DFT results

Within HSE06, LaGaWO6 (P312) is found to have a ΔHf of -2.58 eV/atom. Within PBEsol, HfNb2WC3 (R3m, #160) (at 3 GPa) is found to have an average volume per atom of 12.1 Å^3/atom. RbNa2Au3BiAs (R3m, #160) was studied in HSE06, where its computed Eg^dir equals 0.870 eV. NbZrInAl (P4mm, #99) was studied in PBEsol, where its lowest q = 0 optical phonon frequency ν_opt (minus sign if imaginary) equals 106.0 1/cm. CsCaSbCl6 (P312, #149) was studied in PBEsol, where its CBM effective mass equals 1.21 m_0. La3YLu2O9 (P3m1, #156) (under uniaxial strain of +0.5% in the [0001] direction) was studied in MACE-MPA-0 (machine-learned potential), where its strain energy equals 0.127 meV per atom and its axial stress under uniaxial loading (tensile positive) equals 0.552 GPa. Within r²SCAN, SrBiSbB2O7 (R3, #146) is found to have a CBM effective mass of 0.60 m_0. gallium vanadate (GaVO4) (Pnc2, #30) was studied in DD-r²SCANH, where its computed Eg^dir equals 3.498 eV. SnSi4C5 (P3m1) was studied in r²SCAN, where its average volume per atom equals 11.4 Å^3/atom. Within RPA@r²SCAN, cubic bismuth dioxide is found to have a ΔHf of -0.90 eV/atom. Within r²SCAN, Zr2S3 (C2/m, #12) is found to have an average volume per atom of 20.5 Å^3/atom. MnCo2B4 (Immm, #71) (+−+− spin arrangement) was studied in HSE06 (remark: doubtful: it includes the strain energy of another functional's geometry), where its relative total energy (ferromagnetic start = 0) equals 44.11 meV per Mn atom. Within r²SCAN, TiFe4In (F-43m, #216) (ε_biax = +1.6% in the (111) plane) (remark: doubtful) is found to have a magnetization M of 1.32 μ_B/atom. Mn2AlSi (I4/mmm, #139) (ferromagnetic) was studied in r²SCAN, where its average volume per atom equals 12.4 Å^3/atom. Within PET-OMat-S (machine-learned potential), ordered Mg0.25Zn0.75Te (P-43m, #215) is found to have an incompressibility of 40 GPa. Within HSE06+D3, C18H12N4 (P-1, #2) is found to have a computed electronic band gap of 2.35 eV. Sr3V2O8 (R-3m) (+3% biaxial strain in the (0001) plane) was studied in r²SCAN, where its CBM effective mass equals 2.23 m_0. Hf2Zr2C3O (R-3m, #166) (at 15 GPa) was studied in HSE06, where its c33 equals 494.1 GPa, its c44 equals 210.0 GPa, its ν_VRH equals 0.225, its speed of sound (longitudinal, polycrystalline) equals 7.304 km/s, its aggregate shear-wave velocity VS equals 4.353 km/s and its Debye temperature ΘD from the average sound velocity equals 630.1 K. Within ωB97X, Rb2AgAuCl5F (Fmm2, #42) is found to have a computed electronic band gap of 6.25 eV. Within PBEsol+U, cesium manganese bromide (CsMnBr3) (P63/mmc, #194) (under biaxial strain of +2% in the (0001) plane, other dimensions fixed) (remark: not the ground state) is found to have a largest local spin magnetic moment μ_spin of 4.645 Bohr magnetons, a strain energy of 2.575 meV per atom and a mean in-plane stress (negative in compression) of 0.594 GPa. In the lab, unstrained CsMnBr3 (P63/mmc) shows an ordered moment of 3.3 μB (for Mn, extrapolated to 0 K, by neutron scattering). Within PBEsol, Ti3Cu4 (I4/mmm, #139) is found to have a ΔHf of -0.15 eV/atom. Experiment gives it a formation enthalpy of -68 kJ/mol (calorimetry). Ca3Al2In4 (C2/m, #12) was studied in PBEsol, where its mass per unit volume equals 4.768 g/cm^3, its mean distance to the closest neighbouring atom equals 2.898 Å, its unit-cell parameter a equals 11.15 Å, its lattice parameter b equals 4.805 Å, its lattice parameter c equals 9.111 Å and its conventional unit cell angle β equals 115.3 deg. GeGaPSe (P3m1, #156) was studied in r²SCAN+D3(BJ), where its ΔHf equals -0.33 eV/atom. Within r²SCAN+D3(BJ), C6H2F4O2 (P21/c, #14) (at 2 GPa) is found to have a CBM effective mass of 0.60 m_0.